{"formula": "orthorhombic VSn₂", "sg": "Fddd", "xc": "MACE-MPA-0 (machine-learned potential)", "volume [Å³ per atom]": 20.4, "experiment": "volume 20.24 Å³/atom (diffraction)"}
{"formula": "V4S7Se", "sg": "R3m", "xc": "PBE", "volume [Å³ per atom]": 18.1}
{"formula": "tetragonal Ba₂TiNbO₆", "sg": "P4/mmm", "case": "+2% uniaxial strain along [100]", "xc": "PBE", "volume [Å³ per atom]": 13.8}
{"formula": "orthorhombic TaNb₅N₆", "sg": "Pmm2", "case": "+0.5% biaxial strain in the (100) plane", "xc": "PET-OMat-S (machine-learned potential)", "volume [Å³ per atom]": 11.2}
{"formula": "tetragonal Pb₂HfSnO₆", "sg": "P4/mmm", "case": "at 2.5 GPa", "xc": "PET-OMat-S (machine-learned potential)", "volume [Å³ per atom]": 14.0}
{"formula": "GdRu4Ga8", "sg": "I4/mmm", "case": "+3% biaxial strain in the (001) plane", "xc": "PBEsol", "volume [Å³ per atom]": 15.9}
{"formula": "wurtzite CuCl", "sg": "P6₃mc", "case": "-1.5% biaxial strain in the (0001) plane", "xc": "PBEsol", "volume [Å³ per atom]": 18.3, "experiment": "unstrained CuCl (P63mc): volume 21.25 Å³/atom (diffraction)"}
{"formula": "hexagonal Ag₃Cu₂In", "sg": "P6̄m2", "case": "+1.5% biaxial strain in the (0001) plane", "xc": "PET-OMat-S (machine-learned potential)", "volume [Å³ per atom]": 17.2}
{"formula": "rhombohedral Ge₂BiInTe₅", "sg": "R3m", "xc": "rev-vdW-DF2", "volume [Å³ per atom]": 30.7}
{"formula": "trigonal ordered Ge₀.₅Si₀.₅O₂", "sg": "P321", "case": "+1% uniaxial strain along [0001]", "xc": "rigid-ion Morse (force field)", "volume [Å³ per atom]": 18.2}
{"formula": "Ge3Si3N8", "sg": "Cc", "xc": "PET-OMAD-S+D3(BJ) (machine-learned potential)", "volume [Å³ per atom]": 11.3}
{"formula": "monoclinic GeHf₂O₆", "sg": "C2", "xc": "PBE", "volume [Å³ per atom]": 21.2}
{"formula": "Fe3Si", "sg": "Pm-3m", "xc": "PBEsol", "volume [Å³ per atom]": 11.1, "experiment": "Fe3Si (Fm-3m): volume 11.34 Å³/atom (diffraction)"}
{"formula": "tetragonal Mn₂PtPd", "sg": "P4/mmm", "xc": "PBE", "remark": "not the ground state", "volume [Å³ per atom]": 15.2}
{"formula": "Ca2NbWO6", "sg": "P4/m", "case": "at 8 GPa", "xc": "r2SCAN", "volume [Å³ per atom]": 11.7}
{"formula": "orthorhombic CoFe₃B₂", "sg": "Fmm2", "xc": "PBE", "volume [Å³ per atom]": 8.9}
{"formula": "rhombohedral ordered IrGe₀.₁₂₅Si₀.₈₇₅", "sg": "R3", "xc": "SevenNet-l3i5 (machine-learned potential)", "volume [Å³ per atom]": 13.7}
{"formula": "tetragonal Pb₂BiNbO₆", "sg": "P4/mmm", "xc": "PET-OMat-S (machine-learned potential)", "volume [Å³ per atom]": 15.8}
{"formula": "orthorhombic NbW₂HfSe₈", "sg": "Pmm2", "xc": "r²SCAN+rVV10", "volume [Å³ per atom]": 22.1}
{"formula": "rhombohedral Li₄NbCo₃O₈", "sg": "R3̄m", "xc": "PBEsol", "volume [Å³ per atom]": 8.9}
{"formula": "hexagonal ordered Ta₀.₂₅Nb₀.₇₅N", "sg": "P6̄m2", "case": "-1.5% uniaxial strain along [0001]", "xc": "PBEsol", "volume [Å³ per atom]": 10.5}
{"formula": "spinel CuRh₂Se₄", "case": "at 10 GPa", "xc": "r2SCAN", "volume [Å³ per atom]": 18.0}
{"formula": "orthorhombic NbWO₄", "sg": "Cmmm", "case": "+3% biaxial strain in the (001) plane", "xc": "PBE", "volume [Å³ per atom]": 12.1}
{"formula": "Y2In2AlN5", "sg": "R-3m", "case": "+2% biaxial strain in the (0001) plane", "xc": "PBEsol", "volume [Å³ per atom]": 12.8}
{"formula": "Fe3CoPdNi", "sg": "Cm", "xc": "PBEsol", "volume [Å³ per atom]": 11.6}
{"formula": "rhombohedral Ag₄AsF", "sg": "R3̄m", "xc": "PBE", "volume [Å³ per atom]": 18.1}
{"formula": "monoclinic ordered Rb₀.₅K₀.₅Re₂As₂", "sg": "C2/m", "case": "+1% biaxial strain in the (010) plane", "xc": "SevenNet-0 (machine-learned potential)", "remark": "doubtful: it relaxed to a cell whose proportions differ from the given one's by over 8%", "volume [Å³ per atom]": 24.0}
{"formula": "orthorhombic KBiHf₂O₆", "sg": "Pmm2", "case": "+3% uniaxial strain along [010]", "xc": "SCAN", "volume [Å³ per atom]": 14.0}
{"formula": "trigonal ordered Sn₀.₂₅Si₀.₂₅Ge₀.₅", "sg": "P3m1", "case": "-0.8% biaxial strain in the (0001) plane", "xc": "PET-OMat-S (machine-learned potential)", "volume [Å³ per atom]": 25.5}
{"formula": "CoTiF6", "sg": "Fm-3m", "case": "-1.5% biaxial strain in the (001) plane", "xc": "r2SCAN", "remark": "not the ground state", "volume [Å³ per atom]": 14.2}
{"formula": "YAg", "sg": "Pm-3m", "xc": "PBEsol", "volume [Å³ per atom]": 23.0, "experiment": "volume 23.70 Å³/atom (diffraction)"}
{"formula": "CoAl2B6", "sg": "R-3m", "xc": "PBEsol", "volume [Å³ per atom]": 8.1}